Simulation summary

According to HSE06, Cd at the Al position in AlTiNbO6 (space group Cc) (1 of 4 replaced) has a lattice parameter a of 12.28 Å, a length of lattice vector b of 7.815 Å, a c of 5.452 Å, an average bond length at the dopant site (4 nearest neighbors) of 2.197 Å and a volumetric strain based on volume per atom of 2.157 %.
At the HSE06@PBE level, a (001) slab of rutile HfO2 (9.6 Å thick film) shows a valence band maximum below the vacuum level of 7.21 eV.
According to PBEsol, Bi at the Hg position (site 1 of 2) in CdHg3Te4 (space group Amm2) (1 of 12 replaced) has a calculated energy of the lowest unoccupied state relative to the highest occupied state of 0.000 eV.
At the PBEsol level, NpOS (space group P4/nmm) shows a lattice parameter a of 3.742 Å and a c of 6.600 Å. When NpOS (P4/nmm) is measured, a = 3.825, c = 6.654 Å (diffraction).
At the GW (G₀W₀@PBE) level, Hg at the Zn position (site 3 of 4) in Zn8S7Se (space group P-4m2) (dopant: Hg, 6.25%) shows a calculated largest gap near EF of 2.610 eV and a calculated energy of the lowest unoccupied state relative to the highest occupied state of 2.610 eV.
According to HSE06, a neutral Al-on-P antisite (site 4 of 6) in GaAl4BP6 (space group P1) (24-atom supercell, elemental reference states) (remark: doubtful: it includes the strain energy of another functional's geometry) has a formation enthalpy of 4.62 eV.
According to PET-OMat-S (machine-learned potential), a (100) slab of Fe4CoPdNi2 (space group I4mm) (7.2 Å thick film) has a surface energy σ of 2.24 J/m^2.
According to GAM, a neutral missing Pt atom (next to 4 Au and 8 Pt) in Pt6AuGa (space group P4/mmm) (32 atoms/cell) has a D(E) averaged from about 0.4 eV below to about 0.4 eV above EF of 0.900 states/eV per atom.
At the PET-OMat-S (machine-learned potential) level, ZnIn2Se3S (space group Cm) shows a heat of formation of -0.61 eV per atom.
According to PET-MAD-S 1.6+D3(BJ) (machine-learned potential), a (11-20) slab of CsAuF6 (space group R-3) (8.0 Å thick film) has a surface energy σ of 0.17 J/m^2.
At the HSE06+D3(BJ) level, B at the Hg position in cinnabar-type HgSe (dopant: B, 16.7%) shows a calculated largest gap near EF of 0.871 eV and a calculated energy of the lowest unoccupied state relative to the highest occupied state of 0.000 eV. Experimentally, undoped HgSe (F-43m) has a band gap of 0.0 eV (zero-gap material).
At the r²SCAN level, FePtNi2 (space group P4/mmm) shows a lattice parameter a of 3.659 Å and a c of 3.662 Å.
At the HSE06 level, Ta4WCr (space group P4/mmm) shows a calculated band gap of 0.00 eV.
According to LDA, La3NiAl5 (space group P-62m) has a heat of formation of -0.43 eV per atom.
According to LDA, TaSn2 (space group P6_422) has a calculated band gap of 0.00 eV.
According to r²SCAN, BaYCo4P4 (space group P4/mmm) (remark: doubtful: the cells may be in different spin or electronic states, so their differences needn't come from the stated change) has a D(E) averaged from about 0.4 eV below to about 0.4 eV above EF of 0.721 states/eV per atom.
According to r²SCAN, Ba substituting for Rb in Rb2NaMgF6 (space group I4/mmm) (1 in 6) has a D(E) averaged from about 0.4 eV below to about 0.4 eV above EF of 1.316 states/eV per atom.
According to LDA, a (010)-cut slab of Ni5Si (thickness ~11 Å, Pt replacing the outermost Ni atoms) (remark: doubtful) has a work function of 5.26 eV.
According to HSE12s, a (001) slab of BaCuSe2 (space group P4/nmm) (9.4 Å thick film) (remark: doubtful: it includes the strain energy of another functional's geometry) has a surface energy σ of 0.26 J/m^2.
At the AM05 level, Sr substituting for Na in NaLi2CrO4 (space group I-42m) (1 in 4) (remark: doubtful: it includes the strain energy of another functional's geometry) shows a substitutional energy of -2.08 eV.
At the LDA level, a (11-20) slab of Ge5Si4C (space group R3m) (5.7 Å thick film) shows a calculated band gap of 0.00 eV.
At the LDA level, Mg3ZnAg2F10 (space group Cm) shows a mixing enthalpy with respect to Cmcm Mg2AgF5 and Cmcm Zn2AgF5 of 0.058 meV atom⁻¹.
At the r²SCAN level, PbSnO3 (space group C2/m) shows a median photon energy hν for optical transitions of 6.883 eV.
According to HSE06, Nb substituting for Hf (site 1 of 3) in Hf5RuZn4 (space group P4/mmm) (1 in 20) (remark: doubtful: it includes the strain energy of another functional's geometry) has a substitutional energy of 0.68 eV.
According to HSEsol+SOC, a (110) slab of RuPdAs (space group F-43m) (10.1 Å thick film) has a D(E) averaged from about 0.2 eV below to about 0.2 eV above EF of 0.419 states/eV per atom.
At the LDA level, Se at the S position in CaPd3S4 (space group Pm-3n) (1 of 16 replaced) shows a calculated energy of the lowest unoccupied state relative to the highest occupied state of 0.000 eV.
At the mBEEF level, Hf6MoAl (space group C2/m) shows a D(E) averaged from about 0.4 eV below to about 0.4 eV above EF of 0.873 states/eV per atom.
According to MVS, a (111)-cut slab of Mg3Ga (thickness ~12 Å, In replacing the outermost Ga atoms) (remark: doubtful) has a D(E) averaged from about 0.2 eV below to about 0.2 eV above EF of 0.296 states/eV per atom.
According to vdW-DF-cx+U, MnPbTeO6 (space group P312) (remark: not the ground state) has a largest single-site spin moment (m_max) of 3.113 μ_B.
According to HSE06, Ga substituting for Mg in Mg2InSbN4 (space group Pmn21) (1 in 16) has a calculated largest gap near EF of 2.101 eV and a calculated energy of the lowest unoccupied state relative to the highest occupied state of 0.000 eV.
At the PBEsol level, Au at the Cd position in cubic CdSe (space group F-43m) (1 of 16 replaced) shows a calculated energy of the lowest unoccupied state relative to the highest occupied state of 0.000 eV.
According to PBEsol+DMFT, a (10-11) slab of Ni4Zn (space group R-3m) (4.3 Å thick film) has a calculated band gap of 0.00 eV.